{"compound": "C14H12O2", "space_group": "No. 2", "method": "r2SCAN + spin-orbit coupling", "spin splitting ΔEVB [meV]": 0.00, "k-linear spin-splitting coefficient of the valence band [eV Å]": 0.00, "conduction-electron spin splitting [meV]": 0.00, "conduction-band spin-splitting constant α [eV Å]": 0.00}
{"compound": "Mn7W(PO4)12", "space_group": "No. 1", "method": "r2SCAN+U", "Mn 3d partial density of states at the Fermi level per eV per Mn atom": 0.059, "W 5d partial density of states at the Fermi level per eV per W atom": 0.005, "P 3p partial density of states at the Fermi level per eV per P atom": 0.003, "O 2p partial density of states at the Fermi level per eV per O atom": 0.31}
{"compound": "Pt2RhGa", "space_group": "No. 123", "method": "r2SCAN", "closest Pt–Pt contact distance [Å]": 2.71, "dNN(Rh–Ga) [Å]": 2.71}
{"compound": "Mn2Pt5Ga", "space_group": "Pbam", "method": "r2SCAN", "atomic volume [Å^3/atom]": 15}
{"compound": "NbCoRhIr", "space_group": "No. 47", "method": "r2SCAN", "atomic volume [Å^3/atom]": 14}
{"compound": "LiNpClF4", "space_group": "C2/m", "method": "r2SCAN shifted to the HSE06 gap", "refractive index extrapolated to infinite wavelength": 1.60, "electronic contribution to the dielectric constant": 2.56, "index of refraction at 589 nm": 1.62, "Δn (long-wavelength limit)": 0.122, "optical birefringence at 589 nm": 0.137, "Vd": 40}
{"compound": "SrAl2As2O7", "space_group": "R32", "method": "r2SCAN + spin-orbit coupling", "r2SCAN band gap with spin-orbit coupling [eV]": 4.78}
{"compound": "Zr3Co4Ge2Si2", "space_group": "No. 71", "method": "r2SCAN", "remark": "metallic, and in good metals electrons carry most of the heat", "Pugh ratio (K/G)": 1.48, "longitudinal acoustic velocity [km s⁻¹]": 6.45, "transverse acoustic velocity [km s⁻¹]": 3.85, "Debye-averaged speed of sound [km s⁻¹]": 4.26, "θ_Debye [K]": 520, "amorphous limit of the lattice thermal conductivity [W/(m K)]": 1.3}
{"compound": "Sr2NiPaO6", "space_group": "No. 12", "method": "r2SCAN+U", "Ni quadrupolar coupling constant CQ (absolute value) [MHz]": 10.7, "maximum nickel nuclear quadrupole resonance (NQR) frequency [MHz]": 5.34}
{"compound": "skutterudite ThOs4P12", "method": "r2SCAN", "electron effective mass m* [mₑ]": 1.00}
{"compound": "Y2Ga3Si", "space_group": "No. 25", "method": "r2SCAN", "electron occupation of the 3p subshell per silicon atom": 2.9, "barycentre of the filled part of the Si 3p band referenced to the Fermi energy [eV]": -3.65}
{"compound": "KCuAsCl6", "space_group": "C2", "method": "r2SCAN+rVV10", "VB1–VB2 splitting in the spin channel of the VBM [eV]": 0.02}
{"compound": "MgNb2O6", "space_group": "No. 14", "method": "HSE06", "calculated Eg^dir [eV]": 4.50, "calculated band gap in the presence of spin-orbit coupling [eV]": 4.49, "expt.": "MgNb2O6 (Pbcn): optical gap = 4.2 eV (single crystal, 15 K, optical absorption edge)"}
{"compound": "SrV(BO3)2", "space_group": "P-1", "method": "r2SCAN+U", "Pugh ratio (K/G)": 2.35, "longitudinal acoustic velocity [km s⁻¹]": 6.99, "transverse acoustic velocity [km s⁻¹]": 3.64, "Debye-averaged speed of sound [km s⁻¹]": 4.07, "θ_Debye [K]": 544, "amorphous limit of the lattice thermal conductivity [W/(m K)]": 1.6}
{"compound": "Yb2Ni3B6", "space_group": "No. 65", "method": "r2SCAN", "electron occupation of the 5d subshell per ytterbium atom": 2.0, "barycentre of the filled part of the Yb 5d band referenced to the Fermi energy [eV]": -4.59, "electron occupation of the 4f subshell per ytterbium atom": 13.5, "barycentre of the filled part of the Yb 4f band referenced to the Fermi energy [eV]": -0.91, "electron occupation of the 3d subshell per nickel atom": 8.7, "barycentre of the filled part of the Ni 3d band referenced to the Fermi energy [eV]": -2.57}
{"compound": "NaBiSnS3", "space_group": "No. 11", "method": "r2SCAN+rVV10", "convex hull distance ΔE_hull [meV/atom]": 55, "atomization energy per atom [eV atom⁻¹]": 3.44, "theoretical density [g/cm3]": 4.93, "E_form (SOC) [eV atom⁻¹]": -0.654}